Computed values

r²SCAN gives cubic ordered VCoSi0.25Ge0.75 [P-43m] a calculated band gap of 0.85 eV.

r²SCAN+rVV10 predicts that tetragonal HfMn2Ni9 [P4/mmm] (+0.75% uniaxial strain along [100]) has a calculated band gap of 0.00 eV.

MGGAC gives triclinic C26H18Se2 [P-1] (at 4 GPa) a calculated band gap of 2.04 eV.

PBEsol+SOC gives trigonal Mn4FeAl2O [P-3m1] a calculated band gap of 0.00 eV.

HSE predicts that trigonal Pb3TaTi2O9 [P-3m1] has a calculated band gap of 0.00 eV.

GGA-PBEsol predicts that orthorhombic Ba2CaAu [Pmmn] has a calculated band gap of 0.00 eV.

sX-LDA gives rhombohedral Ga2AlB2N5 [R3m] (at 6 GPa) a calculated band gap of 3.66 eV.

r²SCAN gives tetragonal ordered Mg2Sc3Hf0.5Zr0.5 [I4/mmm] (+2% biaxial strain in the (001) plane) a calculated band gap of 0.00 eV.

HSE predicts that Hf3AuN [Pm-3m] has a calculated band gap of 0.00 eV.

HISS gives NiFe [Pm-3m] a calculated band gap of 0.00 eV.

HSE gives orthorhombic lanthanum tantalate a calculated band gap of 4.88 eV.

SCAN0 gives trigonal In2Al4P3Sb3 [P3m1] a calculated band gap of 1.06 eV.

vdW-DF3-opt1 gives tetragonal Pd5Au2Cu [I4/mmm] (+2.25% uniaxial strain along [100]) a calculated band gap of 0.00 eV.

HSE12s gives tetragonal FeGaO4 [I41md] a calculated band gap of 0.00 eV.

HSE gives CaPt2GeSi [P4/nmm] a calculated band gap of 0.00 eV.

r²SCAN gives chalcopyrite copper aluminum disulfide a calculated band gap of 2.30 eV. In experiments on it, the band gap is 3.5 eV (optical absorption and thermoreflectance).

GGA-PBEsol predicts that monoclinic Fe3CoNi8 [C2/m] has a calculated band gap of 0.00 eV.

HSE gives cubic germanium ditelluride [Pa-3] a calculated band gap of 0.00 eV. As measured, GeTe2 (phase not stated) has an optical gap of 0.84 eV (film, annealed at 80 °C, partly crystallised, Tauc plot).

vdW-DF2 predicts that orthorhombic ordered Au2Al0.5Ga0.5 [Pmc21] has a calculated band gap of 0.00 eV.

r²SCAN predicts that CrPt4Zn [P4/mmm] (remark: not the ground state) has a calculated band gap of 0.00 eV.

rVV10 gives triclinic C5H6N2S4 [P-1] (at 6 GPa) (remark: doubtful: the gap is so narrow that the bands may be crossed or inverted) a calculated band gap of 0.12 eV.

WC predicts that orthorhombic ScNiC2 [Amm2] has a calculated band gap of 0.00 eV.

HSE gives monoclinic Sr2YScAu4Zn4 [C2/m] a calculated band gap of 0.00 eV.

SCAN+rVV10 gives tetragonal CoIr4Zn [P4/mmm] a calculated band gap of 0.00 eV.

AM05 gives tetragonal ScCu2Zn [P4/mmm] (P4/mmm order with 67% unlike pairs) a calculated band gap of 0.00 eV.

GLLB-SC predicts that Tl4C2SeS5 [C2] has a calculated band gap of 2.82 eV.

r²SCAN predicts that tetragonal Ca2Ni2O5 [P4/mmm] (+3.6% biaxial strain in the (110) plane) has a calculated band gap of 0.00 eV.

HISS+SOC gives SnPtSSe3 [Pm] a calculated band gap of 1.26 eV.

HISS+SOC predicts that monoclinic tin selenide [P21/m] (-3% uniaxial strain along [100], other dimensions held) has a calculated band gap of 0.72 eV. In the lab, unstrained SnSe (Pnma) shows a band gap of 0.88 eV (polycrystal, 95% dense, UV-Vis-NIR reflectance).

MS-PBEl gives orthorhombic Ti5Hf [Amm2] a calculated band gap of 0.00 eV.

TASK gives rhombohedral CdBi2S4 [R-3m] (+1.5% uniaxial strain along [1-100], other dimensions held) a calculated band gap of 2.00 eV.

DD-r²SCANH gives trigonal Mg2ZnO3 [P-3m1] a calculated band gap of 6.34 eV.